Simulation summary

tetragonal GePd2Si (#123) by DFT (PBEsol) -> E_form -0.36 eV atom⁻¹
YAuSn (P63mc) by r2SCAN meta-GGA -> cell volume per atom 23.5 A^3/atom [experiment: volume 22.87 Å³/atom (diffraction)]
GaSb, at 4 GPa by MS2 -> electron effective mass m* 0.13 m_0 [experiment: GaSb (zincblende, F-43m) at ambient pressure: electron mass 0.0412 m_e]
rhombohedral BrKSe3 (#160) by DFT (PBEsol) -> E_form -0.38 eV atom⁻¹
monoclinic As2Nb (#12) by DFT-LDA (remark: doubtful: it includes the strain energy of another functional's geometry) -> E_form -0.60 eV atom⁻¹
cubic Laves phase HfZn2 by DFT (PBEsol) -> cell volume per atom 15.8 A^3/atom [experiment: volume 16.34 Å³/atom (diffraction)]
Li2CN2 (I4/mmm) by DFT (PBE) -> electron effective mass m* 0.76 m_0
tetragonal MgO2Zn (#123), biaxial ε∥ = +1.2%, (001) plane by PET-OMat-S (machine-learned potential) -> cell volume per atom 10.1 A^3/atom
CuAu-I ordered As2GaIn by DFT (PBEsol) (remark: without LO-TO splitting) -> maximum zone-center phonon frequency (no LO-TO splitting) 239 cm⁻¹
BaGa2H2 (P-3m1) by MACE-MPA-0 (machine-learned potential) -> E_form -0.48 eV atom⁻¹
tetragonal AlGaSb2 (#115), biaxial ε∥ = +1.2%, (001) plane by PBEsol+D3(BJ) -> cell volume per atom 28.4 A^3/atom
zinc-blende BN by DFT (PBE) -> compression modulus 371 GPa [experiment: bulk modulus 401 GPa (cubic, polycrystal, 298 K)]
tetragonal AlIn3Sb4 (#115) by PET-OMAD-S (machine-learned potential) -> compression modulus 43 GPa
YP (Fm-3m) by MS2 -> computed band gap Eg 0.00 eV [experiment: band gap 1.0 eV]
hexagonal AsPTa2 (#187) by DFT (PBEsol) (remark: without LO-TO splitting) -> maximum zone-center phonon frequency (no LO-TO splitting) 380 cm⁻¹
rhombohedral B2HfNb (#166), lattice fixed to that of HfNbC2 by DFT (PBE) -> computed band gap Eg 0.00 eV
beta-MgPd3 by DFT (PBEsol) -> average DOS within approximately ±0.2 eV of the Fermi level 0.926 states/eV per atom, average Fermi velocity 3.354 10⁵ m/s, direction-averaged Drude plasma frequency 5.991 eV, mean ρ0 × λ over crystal directions 7.625 10⁻¹⁶ Ω m²
cubic Au2S (#224), at 2 GPa by DFT (PBE) -> cell volume per atom 25.0 A^3/atom [experiment: Au2S (Pn-3m) at ambient pressure: volume 21.09 Å³/atom (diffraction)]
rhombohedral AlGaN2 (#160) by DFT (PBEsol) -> unit-cell edge length a 3.140 Å, lattice parameter c 15.38 Å, density ρ 4.730 g/cm³, mean nearest-neighbour (NN) spacing 1.906 Å, shortest center-to-vertex distance in the N coordination polyhedron 1.889 Å, distance from N to its farthest first-shell neighbor 1.958 Å
trigonal Al2As3Ga (#156) by PET-OMAD-S (machine-learned potential) -> cell volume per atom 22.8 A^3/atom
AgCuIn2 (P-3m1) by PET-OMat-S (machine-learned potential) (remark: without LO-TO splitting) -> maximum zone-center phonon frequency (no LO-TO splitting) 181 cm⁻¹
cubic AlMoTiW (#216) by AM05 -> lowest q = 0 optical phonon frequency ν_opt (minus sign if imaginary) 133.6 cm⁻¹
ScCuS2 (P3m1), +0.8% uniaxial strain along [0001] by DFT (PBEsol) -> cell volume per atom 17.6 A^3/atom [experiment: unstrained ScCuS2 (P3m1): volume 18.40 Å³/atom (diffraction)]
cubic Ba4Se3Te (#221) by PET-OMAD-S (machine-learned potential) -> speed of sound (shear waves, polycrystal) 1.933 km/s, ΘD (elastic) 192.1 K